Task: estimate the PBEsol result for GaSb (P4/mmm, no. 123) (remark: without LO-TO splitting).
Answer: ω_max(Γ) 106 cm⁻¹
In experiments on GaSb (F-43m), the highest zone-centre phonon is 226 cm⁻¹ (by Raman scattering, on a bulk sample).

Task: estimate the PET-OMat-S (machine-learned potential) result for ordered Ru3Ge0.5Sn0.5 (R-3m, no. 166) (remark: without LO-TO splitting).
Answer: ω_max(Γ) 287 cm⁻¹

Q: What does PBE give for ordered SrSnSe1.5Te1.5 (Cm, no. 8)?
A: The calculated Eg is 0.00 eV.

Q: What does PBEsol give for BaAl2ZrO6 (R32, no. 155) (at 3 GPa)?
A: The calculated minimum direct band gap is 3.132 eV.

Q: What does PBE give for ordered Hf0.75Ti0.25O2 (P-4m2, no. 115)?
A: The calculated Eg is 2.30 eV.

Q: What does PBE0 give for AlTaO4 (I-4m2, no. 119)?
A: The calculated minimum direct band gap is 4.740 eV.

Task: estimate the rev-vdW-DF2 result for a 2D slab of GeSb2Se4 (+2% uniaxial strain in its plane, at right angles to a shortest lattice vector) (remark: doubtful).
Answer: work function 5.11 eV

Q: What does PBE+D3(BJ) give for Zr2VSnSe8 (P-3m1)?
A: The density ρ is 5.846 g/cm^3, the nearest-neighbor distance averaged over all atoms is 2.649 Å, the a-axis lattice constant is 3.692 Å, the unit-cell edge length c is 23.67 Å and the mean bond length between the Zr site and its 6 nearest neighbours is 2.678 Å.

Q: What does LDA give for Fe2Co5 (I4/mmm, no. 139) (-0.5% biaxial strain in the (001) plane) (remark: doubtful)?
A: The average DOS within approximately ±0.2 eV of the Fermi level is 1.534 states/eV per atom, the spin polarisation near the Fermi level is -11.33 %, the largest local magnetic moment (spin contribution) is 1.318 μB, the strain energy Es is 0.694 meV atom⁻¹ and the mean in-plane normal stress in the tension-positive convention is -2.248 GPa.

Task: estimate the PBEsol result for BaTaIr6Si4 (P6/mmm, no. 191).
Answer: calculated Eg 0.00 eV

Task: estimate the PET-OMat-S (machine-learned potential) result for CoPtGeSi (Pm, no. 6).
Answer: formation energy -0.44 eV atom⁻¹

Task: estimate the r²SCAN+SOC result for Cd2SeTe (R3m).
Answer: volume per atom 32.0 Å³/atom